{"compound": "PtGa", "space_group": "P213", "method": "r²SCAN", "enthalpy of formation [eV/atom]": -0.67, "expt.": "formation enthalpy = -114.6 kJ/mol (298 K, direct synthesis calorimetry)"}
{"compound": "Na2LiTaNb2O6", "space_group": "P3m1", "method": "r²SCAN", "enthalpy of formation [eV/atom]": -2.50}
{"compound": "Li₂O₂", "space_group": "Pbca", "method": "r²SCAN", "enthalpy of formation [eV/atom]": -1.48, "expt.": "Li2O2 (P63/mmc): formation enthalpy = -636 kJ/mol, or -1.65 eV/atom (298 K)"}
{"compound": "TiV₉W₂Si₄", "space_group": "P4̄m2", "method": "r²SCAN", "enthalpy of formation [eV/atom]": -0.45}
{"compound": "Cu2SnSiS4", "space_group": "P3121", "method": "r2SCANh", "enthalpy of formation [eV/atom]": -0.53}
{"compound": "Ni2Cu4Ga6Al3", "space_group": "P4/mmm", "method": "r²SCAN", "enthalpy of formation [eV/atom]": -0.25}
{"compound": "Sr₃Ga₂P₄", "space_group": "C2/c", "method": "r²SCAN", "enthalpy of formation [eV/atom]": -1.05}
{"compound": "PbPoO₃", "space_group": "Cc", "method": "r2SCAN+rVV10", "enthalpy of formation [eV/atom]": -1.18}
{"compound": "Ta4O7F5", "space_group": "C2/m", "method": "r²SCAN", "enthalpy of formation [eV/atom]": -3.25}
{"compound": "Cs₂Mg₂W₃O₁₂", "space_group": "P2₁3", "method": "r2SCAN+U", "enthalpy of formation [eV/atom]": -2.49}
{"compound": "GePN₃", "space_group": "Cc", "method": "r²SCAN", "enthalpy of formation [eV/atom]": -0.27}
{"compound": "KAgTa₂O₆", "space_group": "R32", "method": "r²SCAN", "enthalpy of formation [eV/atom]": -2.57}
{"compound": "In₂O", "space_group": "Pa3̄", "method": "r²SCAN", "enthalpy of formation [eV/atom]": -0.33}
{"compound": "CdIn₂SnO₆", "space_group": "R3", "method": "HSE06", "enthalpy of formation [eV/atom]": -1.52}
{"compound": "Ra4Ba4PtHf7O24", "space_group": "P3m1", "method": "r2SCAN+rVV10", "enthalpy of formation [eV/atom]": -3.42}
{"compound": "Rb₄Pd₂PoSe₂S", "space_group": "Pmma", "method": "vdW-DF3-opt2", "enthalpy of formation [eV/atom]": -0.85}